DFT (LDA) predicts that IClF$_6$ in Cm (remark: doubtful) has a ΔH$_{mix}$ relative to IF$_3$ (Cmc21) and ClF$_3$ (Cmc21) of 15.53 meV atom⁻¹. DFT (PBE) gives corundum-type Ga$_2$O$_3$ (remark: doubtful: it includes the strain energy of another functional's geometry) an E$_{form}$ of -1.9 eV/atom. As measured, Ga2O3 (C2/m) has a formation enthalpy of -1089 kJ/mol (298.15 K). DFT (PBEsol) gives RbAlF4 in P4/mbm a density of 3.762 g/cm³, an average nearest-neighbour interatomic distance of 1.992 Å, a cell parameter a of 5.140 Å, a unit-cell edge length c of 6.298 Å and an average distance from Rb to its 8 nearest neighbors of 2.911 Å. In the lab, it shows a = 5.123, c = 6.282 Å (diffraction). DFT (PBE) predicts that ordered BeTe$_{0.5}$Se$_{0.5}$ in P$\bar{4}$m2 has a hole effective mass (harmonic mean over directions) of 0.308 m₀. DFT (r2SCAN) gives Sc substituting for Ti (15-fold site) in Ti7Nb3Si6 in P-62m (1 in 14) an energy of substitution of -0.1 eV. DFT (r2SCAN) gives Ag$_5$CuSn$_2$ in Pm a cell parameter a of 7.887 Å, a unit-cell parameter b of 4.683 Å, a unit-cell edge length c of 7.910 Å and an angle between the a and c axes of the conventional cell of 97.51 °. DFT (PBEsol) gives Zr3WO8 in P1 an average DOS within approximately ±0.4 eV of the Fermi level of 0.381 states/eV per atom. DFT (PBEsol) gives ordered Li$_2$VMo$_{0.5}$W$_{0.5}$O$_4$ in P$\bar{1}$ an average DOS within approximately ±0.4 eV of the Fermi level of 0.371 states/eV per atom and a ΔH$_{mix}$ relative to Li$_2$VMoO$_4$ (C2/m) and Li$_2$VWO$_4$ (C2/m) of -1.942 meV atom⁻¹. DFT (PBEsol) predicts that a neutral In vacancy (10-fold site) in InTe in I4/mcm (32-atom cell, In-rich) has a ΔE$_f$ of 0.3 eV. DFT (PBEsol) gives cubic BaSnO$_3$ in Pm$\bar{3}$m a compression modulus of 152 GPa. Experiment gives it a bulk modulus of 146 GPa (cubic, ceramic). DFT (PBE) predicts that SnPbGeSiO8 in P2 has an E$_{form}$ of -1.5 eV/atom. PET-OMat-S (machine-learned potential) predicts that ordered GeSe$_{0.5}$Te$_{0.5}$ in Cm has an E$_{form}$ of -0.2 eV/atom. DFT (PBEsol) gives HfNb$_3$O$_8$ in Pmmm (remark: doubtful) an E$_{form}$ of -2.9 eV/atom. DFT (LDA) gives a neutral vacant Mo site in ordered W$_{0.5}$Mo$_{0.5}$Se$_2$ in P$\bar{6}$m2 (24-atom cell, from the pure elements) (remark: doubtful: it includes the strain energy of another functional's geometry) a ΔE$_f$ of 5.2 eV. DFT (r2SCAN) gives a (0001)-oriented ScCd$_3$ surface in P6$_3$/mmc (12.0 Å film) an average nearest-neighbour interatomic distance of 3.025 Å, a film thickness t from the outermost nuclear positions of 9.953 Å and a shortest interatomic distance of 3.011 Å. DFT (PBE) predicts that Fe$_3$Co$_2$Ni in P4/mmm has an E$_{form}$ of 0.0 eV/atom. DFT (PBEsol) gives P substituting for C (site 1 of 6) in SnSi5C6 in P3m1 (1 in 18) a calculated E$_{gap}$ (HOMO-LUMO) of 0.000 eV. DFT (PBE) predicts that Sr2ZrSnO6 in I4/m has a static k value of 29. DFT (PBE) gives Cs$_2$Al$_2$SO$_3$ in R$\bar{3}$m an E$_{form}$ of -2.2 eV/atom. rev-vdW-DF2 predicts that the (100) surface of tetragonal SrTiO3 in I4/mcm (8.2 Å film) (remark: doubtful: it includes the strain energy of another functional's geometry) has a specific surface energy of 1.3 J m⁻². DFT (LDA) predicts that a (100)-oriented PdZnAl$_4$ surface in I422 (9.3 Å film) (remark: doubtful: it includes the strain energy of another functional's geometry) has a specific surface energy of 1.2 J m⁻². DFT (PBE) gives a (100)-oriented CoPt$_2$Ni$_3$ surface in C2/m (6.4 Å film) a magnetization M of 0.8 μB/atom. DFT (PBEsol) predicts that a (11$\bar{2}$0)-oriented Ge$_5$Sn surface in P3m1 (6.2 Å film, hydrogen-capped) has an electron affinity χ of 3.6 eV. DFT (PBEsol) predicts that MgCuSn in F$\bar{4}$3m has a volume per atom of 19 Å³/atom. Experiment gives it a volume of 20.09 Å³/atom (diffraction). rev-vdW-DF2 gives a sheet of MnI2 in P-3m1 (3 layers) (remark: not the ground state) an average nearest-neighbour interatomic distance of 2.891 Å, a separation of the outermost nuclei along the surface normal of 16.91 Å and an average layer spacing d$_{avg}$ of 6.796 Å. MS2 gives a (100)-oriented monoclinic CoGe surface (17.1 Å film) (remark: doubtful: it includes the strain energy of another functional's geometry) a specific surface energy of 2.1 J m⁻². DFT (PBE) gives the (110) surface of NbRu2Al in Fm-3m (4.4 Å film) a workfunction of 4.6 eV. SevenNet-l3i5 (machine-learned potential) gives Li substituting for Cu (site 2 of 3) in RuCu$_3$Al$_8$ in C222 (1 in 9) an energy of substitution of 0.6 eV. DFT (PBEsol) gives B2 CoFe in Pm-3m an average DOS within approximately ±0.4 eV of the Fermi level of 0.715 states/eV per atom, a spin polarisation in the vicinity of the Fermi level of -55.00 % and a maximum local spin moment of 2.737 Bohr magnetons. When CoFe (Pm-3m) is measured, the ordered moment is 2.8 μB (for Fe, ordered alloy, approximate, neutron diffraction and magnetization). DFT (PBEsol) gives the (11-20) surface of MgCdSe2 in P3m1 (6.5 Å film) a specific surface energy of 0.4 J m⁻². PET-OMat-S (machine-learned potential) predicts that a neutral vacant Si site in SiGe$_2$N$_4$ in I$\bar{4}$2d (28-atom cell, from the pure elements) has a ΔE$_f$ of 10.1 eV. DFT (PBEsol) gives Ga$_2$Al$_5$PAs$_6$ in Cm (remark: doubtful: it includes the strain energy of another functional's geometry) an E$_{form}$ of -0.4 eV/atom.